First-principles data

Q: What does PBE+D3(BJ) give for Sn2Ge2S7Se in P3m1?
A: The mean atomic volume is 21.3 A^3/atom.

Task: estimate the MACE-MPA-0 (machine-learned potential) result for SrCaTiSnO6 in Pmmm.
Answer: formation enthalpy -2.76 eV per atom

Q: What does GGA-PBEsol give for A-type Gd2O3?
A: The lattice parameter a is 3.705 Å, the unit-cell edge length c is 5.834 Å, the crystallographic density D_x is 8.678 g cm⁻³, the mean distance to the closest neighbouring atom is 2.299 Å and the closest interatomic contact involving gadolinium is 2.229 Å.
As measured, Gd2O3 (Ia-3) has a density of 7.61 g/cm³.

Task: estimate the PBEsol+D3(BJ) result for a sheet of InS (+0.8% uniaxial strain in its plane, at right angles to a shortest lattice vector).
Answer: ionization energy 6.23 eV

Task: estimate the GGA-PBEsol result for YAlN2 in R-3m.
Answer: CBM effective mass 0.31 mₑ

Q: What does GGA-PBEsol give for CuPt-ordered Ga2PAs?
A: The formation enthalpy is -0.34 eV per atom.

Q: What does GFN1-xTB (tight binding) give for GeSi3 in P-4m2?
A: The compression modulus is 81 GPa.

Q: What does r²SCAN give for YLuO3 in P63/mmc?
A: The calculated VBM–CBM gap is 3.92 eV.

Q: What does GGA-PBE give for In4NPAs2 in Cm (-1% biaxial strain in the (001) plane)?
A: The lattice parameter a is 13.54 Å, the lattice parameter b is 4.086 Å, the unit-cell edge length c is 7.232 Å, the crystallographic density D_x is 5.513 g cm⁻³, the mean distance to the closest neighbouring atom is 2.403 Å and the min. In–1NN distance is 2.192 Å.

Q: What does LDA give for Pb4SSeTe2 in Pm?
A: The formation enthalpy is -0.37 eV per atom.

Q: What does GGA-PBEsol give for Pd3Cd3Sb2 in Pm (+1% biaxial strain in the (010) plane)?
A: The maximum first-shell Sb–neighbour separation r_max is 3.216 Å and the strain perpendicular to the (010) plane is -1.311 %.

Task: estimate the GGA-PBEsol result for SnGeSi2O8 in Immm (-1% uniaxial strain along [100]).
Answer: mean atomic volume 9.3 A^3/atom

Task: estimate the PET-MAD-S 1.6 (machine-learned potential) result for NbWO4 in I-4m2.
Answer: compression modulus 199 GPa

Q: What does GGA-PBEsol give for ZrTa2C3 in Cmcm?
A: The mean atomic volume is 11.5 A^3/atom.

Q: What does GGA-PBE give for cubic GeTe in Fm-3m?
A: The formation enthalpy is -0.08 eV per atom.
Measurements on GeTe (R3m) find a formation enthalpy of -7.8 kcal/mol (298 K).

Q: What does PET-OMat-S (machine-learned potential) give for W3MoO12 in P4mm?
A: The min. optical phonon freq. at Γ (imag. as negative) is -152.0 cm⁻¹.

Task: estimate the GGA-PBE result for FePt in R-3m (spins ferromagnetic).
Answer: mean density of states in a window of roughly ±0.4 eV centred on E_F 0.896 states/eV per atom, spin polarization near E_F -50.76 % and largest on-site spin moment 2.875 μB
Experiment gives FePt (P4/mmm) an ordered moment of 2.8 μB (for Fe).

Q: What does GGA-PBEsol give for TaNb3O8 in C2/m (at 5 GPa)?
A: The mean density of states in a window of roughly ±0.4 eV centred on E_F is 0.438 states/eV per atom.

Task: estimate the PET-OMat-S (machine-learned potential) result for Sn2Si4C3Ge3 in Cm.
Answer: mean atomic volume 17.4 A^3/atom

Q: What does HSE06@PBE give for InGaAl2P4 in P-42m (-3.6% uniaxial strain along [001], other dimensions held)?
A: The calculated VBM–CBM gap is 2.19 eV.

Q: What does GGA-PBEsol give for LuScSi2O7 in C2 (+0.8% biaxial strain in the (010) plane)?
A: The mean atomic volume is 12.0 A^3/atom.

Task: estimate the GGA-PBEsol result for W3Ta3Co7 in R3m.
Answer: crystallographic density D_x 15.07 g cm⁻³, mean distance to the closest neighbouring atom 2.479 Å, lattice parameter a 4.748 Å, unit-cell edge length c 25.51 Å and d_avg (Ta site to first-shell neighbours) 2.815 Å

Q: What does LDA give for Si2CO6 in C2 (-2.4% uniaxial strain along [010])?
A: The lattice parameter a is 7.496 Å, the lattice parameter b is 4.687 Å, the unit-cell edge length c is 5.089 Å, the crystallographic density D_x is 3.050 g cm⁻³, the mean distance to the closest neighbouring atom is 1.478 Å and the min. Si–1NN distance is 1.602 Å.

Q: What does GGA-PBEsol give for HfN in Fm-3m (on the lattice of TiN)?
A: The mean density of states in a window of roughly ±0.2 eV centred on E_F is 0.243 states/eV per atom, the mean Fermi speed is 12.85 10⁵ m/s, the arithmetic mean of the Voigt and Reuss shear moduli is 277.3 GPa, the isotropic Young's modulus in the Voigt–Reuss–Hill (VRH) scheme is 726.5 GPa, the elastic modulus C11 is 1462 GPa and the elastic modulus C12 is 223.9 GPa.
Measurements on unstrained HfN (rock salt, Fm-3m) find a shear modulus of 174 GPa and a Young's modulus of 498 GPa (orientation average from single-crystal elastic constants).